r2SCAN+U predicts that PtZnCu2O4 [Cmmm] has an incompressibility of 168 GPa.

r2SCAN predicts that AuGe [Cmcm] has a modulus of rigidity of 21 GPa and a Young's modulus (Y) of 58 GPa.

r2SCAN+rVV10 predicts that VLiS2 [P31m] has a calculated band gap Eg of 0.0 eV.

Boltzmann equation in PET-MAD, on a structure that the potential relaxed and DFT didn't predicts that In3ZnLa6Ag3Se16 [R3c] (temperature: 300) has an off-diagonal share of the lattice thermal conductivity at room temperature in an MLIP-based BTE calculation of 61.12 %, a four-phonon scattering rate normalized to the total rate for heat-carrying phonons at room temperature (BTE with MLP force constants) of 14.2 %, a Λ50 at room temperature (phonon BTE, MLIP) of 13.0 nm, a lattice thermal conductivity along the a axis at room temperature from the Boltzmann transport equation with a machine learning interatomic potential of 0.41 W/m-K, a lattice thermal conductivity along the b axis at room temperature from the Boltzmann transport equation with a machine-learning potential of 0.41 W/m-K and a c-axis phonon thermal conductivity κph at room temperature (Boltzmann transport equation, MLFF) of 0.44 W/m-K.

r2SCAN+D4 predicts that GeS [Cmc21] has a cell volume per atom of 22 Å3/atom. As measured, GeS (Pnma) has a volume of 20.54 Å³/atom (diffraction).

r2SCAN+rVV10 predicts that MgCa2Te3 [P-3m1] has a formation energy per atom of -1.6 eV atom⁻¹.

r2SCAN, from the Fermi surface gives ZrGe2 [Cmcm] a mean intraband plasma frequency of 3.48 eV.

r2SCAN, from the optical spectrum gives Au3PtK3 [Cmcm] a Drude plasma frequency of 2.86 eV.

r2SCAN predicts that Tc2ScSiC(132) [Cmcm] has a work function Φ of 3.9 eV.

r2SCAN predicts that LaSeS [P21/c] has a density ρ of 5.62 g/cc, an energy relative to competing phases of -15 meV atom⁻¹ and a cohesive energy per atom of 5.24 eV atom⁻¹.

Boltzmann equation in PET-OMat, on a structure that the potential relaxed and DFT didn't gives Pt2PdMnO6 [Cmmm] (temperature: 300) (remark: without scattering by spins) a Tr(κL)/3 at room temperature (BTE, ML interatomic potential) of 30.92 W/m-K, a lattice thermal conductivity (LTC) along the highest-LTC direction, MLFF-based BTE, 300 K of 45.03 W/m-K, a min. principal κL (300 K, BTE, MLIP) of 19.39 W/m-K, a lattice thermal conductivity anisotropy ratio κ_max/κ_min at room temperature (BTE, machine-learned potential) of 2.32, a Tr(κL)/3 of the isotope-pure crystal at room temperature from the phonon Boltzmann equation with an ML interatomic potential of 31.51 W/m-K and a lattice thermal conductivity along the a axis at room temperature from the Boltzmann transport equation with a machine learning interatomic potential of 28.34 W/m-K.

r2SCAN+U gives MoGaO3 [P63/mmc] a net magnetization of 0.0 μB per atom.